{"formula": "trigonal ZrTa3Nb4N8", "sg": "P3m1, trigonal", "case": "-1% (0001) biaxial strain", "xc": "r²SCAN", "a-axis length [angstrom]": 2.954, "c-axis lattice parameter [angstrom]": 22.51, "ρ [g/cm^3]": 10.91, "average nearest-neighbour interatomic distance [angstrom]": 2.198, "min. Nb–1NN distance [angstrom]": 2.167, "d_max from Nb to its first coordination shell [angstrom]": 2.222}
{"formula": "tetragonal Ge2HfSiO6", "sg": "I4mm, tetragonal", "case": "at p = 6 GPa", "xc": "PBEsol", "a-axis length [angstrom]": 5.354, "c-axis lattice parameter [angstrom]": 7.582, "ρ [g/cm^3]": 6.844, "average nearest-neighbour interatomic distance [angstrom]": 1.885, "average nearest-neighbor distance at the 5-coordinate Si site [angstrom]": 1.765}
{"formula": "hexagonal PbSi4C7", "sg": "P-6, hexagonal", "xc": "PBE+D3(BJ)", "a-axis length [angstrom]": 5.334, "c-axis lattice parameter [angstrom]": 6.533, "ρ [g/cm^3]": 4.164, "average nearest-neighbour interatomic distance [angstrom]": 1.697, "min. Pb–1NN distance [angstrom]": 2.178, "d_max from Pb to its first coordination shell [angstrom]": 2.178}
{"formula": "monoclinic W3S5Se", "sg": "Cm, monoclinic", "xc": "PBE+D3(BJ)", "a-axis length [angstrom]": 5.502, "unit-cell parameter b [angstrom]": 9.530, "c-axis lattice parameter [angstrom]": 6.389, "ρ [g/cm^3]": 8.180, "average nearest-neighbour interatomic distance [angstrom]": 2.420, "interaxial angle β in the conventional cell [degrees]": 106.6}
{"formula": "β-K2Hg3Ge2S8", "xc": "PBE", "a-axis length [angstrom]": 9.855, "unit-cell parameter b [angstrom]": 8.664, "c-axis lattice parameter [angstrom]": 9.868, "ρ [g/cm^3]": 4.279, "average nearest-neighbour interatomic distance [angstrom]": 2.413, "interaxial angle β in the conventional cell [degrees]": 94.77, "experiment": "a = 9.595, b = 8.361, c = 9.664 Å (single crystal, 293 K, single-crystal X-ray diffraction, on the paper's own axes); K2Hg3Ge2S8 (orthorhombic, Aea2): density 4.674 g/cm³ (calculated from X-ray cell)"}
{"formula": "Sn2GeC", "sg": "I212121", "case": "+3.6% biaxial strain in the (001) plane", "xc": "PBEsol", "a-axis length [angstrom]": 5.756, "unit-cell parameter b [angstrom]": 5.915, "c-axis lattice parameter [angstrom]": 10.04, "ρ [g/cm^3]": 6.255, "average nearest-neighbour interatomic distance [angstrom]": 2.267, "min. Sn–1NN distance [angstrom]": 2.236}
{"formula": "rhombohedral Ti2CSi", "sg": "R-3m, rhombohedral", "case": "+0.75% (10-10) biaxial strain", "xc": "PBEsol", "a-axis length [angstrom]": 3.019, "c-axis lattice parameter [angstrom]": 19.43, "ρ [g/cm^3]": 4.384, "average nearest-neighbour interatomic distance [angstrom]": 2.249, "min. C–1NN distance [angstrom]": 2.096, "d_max from C to its first coordination shell [angstrom]": 2.106}
{"formula": "monoclinic Ta7NbC8", "sg": "C2/m, monoclinic", "case": "+1% (001) biaxial strain", "xc": "PBE", "a-axis length [angstrom]": 20.98, "unit-cell parameter b [angstrom]": 3.195, "c-axis lattice parameter [angstrom]": 5.449, "ρ [g/cm^3]": 13.29, "average nearest-neighbour interatomic distance [angstrom]": 2.239, "min. Nb–1NN distance [angstrom]": 2.257}
{"formula": "orthorhombic ZrTi2Co3P3", "sg": "Ima2, orthorhombic", "xc": "PBE", "a-axis length [angstrom]": 7.229, "unit-cell parameter b [angstrom]": 10.50, "c-axis lattice parameter [angstrom]": 6.104}
{"formula": "orthorhombic SnF2Br2", "sg": "Cmmm, orthorhombic", "case": "+2.4% (010) biaxial strain", "xc": "r2SCAN+D3(BJ)", "a-axis length [angstrom]": 4.278, "unit-cell parameter b [angstrom]": 15.72, "c-axis lattice parameter [angstrom]": 4.275, "ρ [g/cm^3]": 3.657, "average nearest-neighbour interatomic distance [angstrom]": 2.257, "min. Sn–1NN distance [angstrom]": 2.137}
{"formula": "orthorhombic ZrSi3O8", "sg": "Fmm2, orthorhombic", "xc": "r²SCAN", "a-axis length [angstrom]": 5.447, "unit-cell parameter b [angstrom]": 12.92, "c-axis lattice parameter [angstrom]": 13.96, "ρ [g/cm^3]": 2.052, "average nearest-neighbour interatomic distance [angstrom]": 1.638, "min. Si–1NN distance [angstrom]": 1.606}
{"formula": "monoclinic CdZnCl4", "sg": "C2/m, monoclinic", "case": "+2.4% (100) biaxial strain", "xc": "PBE+D3(BJ)", "a-axis length [angstrom]": 11.62, "unit-cell parameter b [angstrom]": 3.780, "c-axis lattice parameter [angstrom]": 6.613, "ρ [g/cm^3]": 3.726, "average nearest-neighbour interatomic distance [angstrom]": 2.529, "min. Cd–1NN distance [angstrom]": 2.653}
{"formula": "monoclinic TiFeO2F2", "sg": "C2/c, monoclinic", "xc": "PBE+U", "a-axis length [angstrom]": 11.11, "unit-cell parameter b [angstrom]": 5.617, "c-axis lattice parameter [angstrom]": 5.075, "interaxial angle β in the conventional cell [degrees]": 115.2}
{"formula": "InTe", "sg": "P63/mmc", "xc": "PBE+D3(BJ)", "a-axis length [angstrom]": 4.310, "c-axis lattice parameter [angstrom]": 17.54, "ρ [g/cm^3]": 5.706, "average nearest-neighbour interatomic distance [angstrom]": 2.823, "min. Te–1NN distance [angstrom]": 2.859, "d_max from Te to its first coordination shell [angstrom]": 2.859, "experiment": "InTe (tetragonal, I4/mcm): density 6.29 g/cm³"}
{"formula": "cubic LiPdCd2", "sg": "Fm-3m, cubic", "case": "at p = 5 GPa", "xc": "r²SCAN", "a-axis length [angstrom]": 6.370, "ρ [g/cm^3]": 8.689, "average nearest-neighbour interatomic distance [angstrom]": 2.759, "average nearest-neighbor distance at the 8-coordinate Cd site [angstrom]": 2.759}
{"formula": "rhombohedral MgZn4O5", "sg": "R3m, rhombohedral", "case": "-1.5% (0001) biaxial strain", "xc": "PBE", "a-axis length [angstrom]": 3.223, "c-axis lattice parameter [angstrom]": 40.42, "ρ [g/cm^3]": 5.013, "average nearest-neighbour interatomic distance [angstrom]": 1.987, "min. Mg–1NN distance [angstrom]": 1.970, "d_max from Mg to its first coordination shell [angstrom]": 1.984}
{"formula": "monoclinic Co3Pd4Ni3", "sg": "Cm, monoclinic", "case": "-0.8% strain applied along the [100] axis", "xc": "PBEsol", "a-axis length [angstrom]": 15.69, "unit-cell parameter b [angstrom]": 2.626, "c-axis lattice parameter [angstrom]": 6.123, "ρ [g/cm^3]": 10.56, "average nearest-neighbour interatomic distance [angstrom]": 2.481, "min. Ni–1NN distance [angstrom]": 2.395}
{"formula": "trigonal NbWMo2S8", "sg": "P3m1, trigonal", "case": "+1.5% strain applied along the [1-100] axis", "xc": "PBE+D3(BJ)", "a-axis length [angstrom]": 3.220, "c-axis lattice parameter [angstrom]": 23.97, "ρ [g/cm^3]": 5.649, "average nearest-neighbour interatomic distance [angstrom]": 2.417, "min. Nb–1NN distance [angstrom]": 2.441, "d_max from Nb to its first coordination shell [angstrom]": 2.452}
{"formula": "tetragonal PbZnSnSe4", "sg": "I-4, tetragonal", "case": "-2% strain applied along the [001] axis", "xc": "r²SCAN", "a-axis length [angstrom]": 5.711, "c-axis lattice parameter [angstrom]": 13.38, "ρ [g/cm^3]": 5.380, "average nearest-neighbour interatomic distance [angstrom]": 2.566, "min. Zn–1NN distance [angstrom]": 2.492, "d_max from Zn to its first coordination shell [angstrom]": 2.492}
{"formula": "hexagonal Ni3AgCuIn", "sg": "P-6m2, hexagonal", "xc": "PBEsol", "a-axis length [angstrom]": 4.248, "c-axis lattice parameter [angstrom]": 5.088, "ρ [g/cm^3]": 9.654, "average nearest-neighbour interatomic distance [angstrom]": 2.483, "min. Cu–1NN distance [angstrom]": 2.453, "d_max from Cu to its first coordination shell [angstrom]": 2.763}
{"formula": "YNbO4", "sg": "P-4m2", "case": "at 5 GPa", "xc": "r²SCAN", "a-axis length [angstrom]": 3.547, "c-axis lattice parameter [angstrom]": 5.324, "ρ [g/cm^3]": 6.093, "average nearest-neighbour interatomic distance [angstrom]": 2.089, "min. Nb–1NN distance [angstrom]": 2.015, "d_max from Nb to its first coordination shell [angstrom]": 2.015, "experiment": "YNbO4 (β-fergusonite, C2/c) at ambient pressure: density 5.57 g/cm³ (calculated from cell)"}
{"formula": "rhombohedral LaSb5O12", "sg": "R-3m, rhombohedral", "case": "+1.2% (0001) biaxial strain", "xc": "PBEsol", "a-axis length [angstrom]": 7.408, "c-axis lattice parameter [angstrom]": 16.37, "ρ [g/cm^3]": 6.018, "average nearest-neighbour interatomic distance [angstrom]": 2.035, "min. O–1NN distance [angstrom]": 1.989, "d_max from O to its first coordination shell [angstrom]": 2.008, "experiment": "unstrained LaSb5O12 (R-3m): a = 7.271, c = 16.467 Å (single crystal, 295 K, single-crystal XRD)"}
{"formula": "rhombohedral Rb2FeZnF6", "sg": "R3m, rhombohedral", "xc": "PBE+U", "a-axis length [angstrom]": 6.091, "c-axis lattice parameter [angstrom]": 29.75}
{"formula": "monoclinic GaAl2BP4", "sg": "Pm, monoclinic", "case": "+2% (001) biaxial strain", "xc": "PBE", "a-axis length [angstrom]": 7.628, "unit-cell parameter b [angstrom]": 3.779, "c-axis lattice parameter [angstrom]": 10.43, "ρ [g/cm^3]": 2.854, "average nearest-neighbour interatomic distance [angstrom]": 2.214, "min. P–1NN distance [angstrom]": 2.007}